ordered Ba0.75Ca0.25Se [P4/mmm, no. 123] was studied in PBEsol (remark: without LO-TO splitting), where its highest-frequency Γ mode without LO–TO splitting equals 188 cm⁻¹.
WGe2 [I4/mmm] was studied in LDA, where its formation energy from the elements equals -0.03 eV per atom.
Within HSE06, FrMnBr3 [P6_3/mmc, no. 194] (remark: not the ground state) is found to have a theoretical band gap of 3.94 eV.
Within r²SCAN, SrSiF6 [R-3, no. 148] (remark: without LO-TO splitting) is found to have a highest-frequency Γ mode without LO–TO splitting of 721 cm⁻¹.
Experimentally, CO2 (alpha-CO2 (cubic), Pa-3) has a highest zone-centre phonon of 2344 cm⁻¹ (film, 65 K, infrared transmission spectroscopy). Within HSE06+D3, CO2 [Pnma, no. 62] (pressure: 1 GPa) (remark: without LO-TO splitting) is found to have a highest-frequency Γ mode without LO–TO splitting of 2486 cm⁻¹.
Within MACE-MPA-0 (machine-learned potential), Ga5NAs4 [I-4, no. 82] is found to have a formation energy from the elements of -0.28 eV per atom.
When BaS3 (P-421m) is measured, the band gap is 2.51 eV (nanostructure, diffuse reflectance). BaS3 [Aea2, no. 41] ([010] axis strained by +2.4%, remaining dimensions unchanged) was studied in r²SCAN, where its theoretical band gap equals 1.42 eV.
Within r²SCAN, In3Al3P2Sb4 [P3m1] is found to have a cell length a of 4.335 Å, a cell parameter along the c axis of 21.43 Å, a mass density of 4.638 g/cm³, a mean nearest-neighbor separation of 2.591 Å, a shortest Al–neighbor distance in the first coordination shell of 2.382 Å and a maximum first-shell bond length around aluminum of 2.685 Å.
Within HSE06+D3(BJ), TiSnPtS6 [P3m1, no. 156] ([1-100], [11-20] shear strain component = +5.4%) is found to have a theoretical lowest direct band-gap energy E_dir of 0.805 eV, a strain energy of 11.47 meV atom⁻¹ and a shear stress τ of 3.527 GPa.
ZrCu2Si2 [I4/mmm, no. 139] was studied in PBEsol, where its frequency of the lowest Γ-point optical mode (negative values denote imaginary frequencies) equals 151.9 cm⁻¹, its phonon contribution to the basal-plane electrical resistivity at 300 K equals 21.62 μΩ cm, its ρc (phonon-limited, 300 K) equals 25.47 μΩ cm, its λ equals 0.212 and its mean free path le of conduction electrons at 300 K equals 13.15 nm.
Experimentally, IrSn2 (Fm-3m) has a volume of 21.22 Å³/atom (diffraction). IrSn2 [I4/mcm, no. 140] was studied in r²SCAN, where its atomic volume equals 19.9 Å^3/atom.
Cu6SnWSe4S4 [Imm2] (+0.8% biaxial strain in the (010) plane) was studied in PBEsol (remark: without LO-TO splitting), where its highest-frequency Γ mode without LO–TO splitting equals 424 cm⁻¹.
Within r²SCAN, La2AuCuGe2 [P-6m2, no. 187] is found to have an atomic volume of 23.1 Å^3/atom.
NiPtCu8 [P4/m] (+1.6% biaxial strain in the (001) plane, other dimensions held) was studied in PET-MAD-S 1.6 (machine-learned potential), where its frequency of the lowest Γ-point optical mode (negative values denote imaginary frequencies) equals 102.4 cm⁻¹.
Within r²SCAN, Ag2ZnSiS2Te2 [C2, no. 5] is found to have a formation energy from the elements of -0.38 eV per atom.
Within HISS, Nb4Mn [I4/m] (+3% biaxial strain in the (001) plane) is found to have an atomic volume of 17.1 Å^3/atom.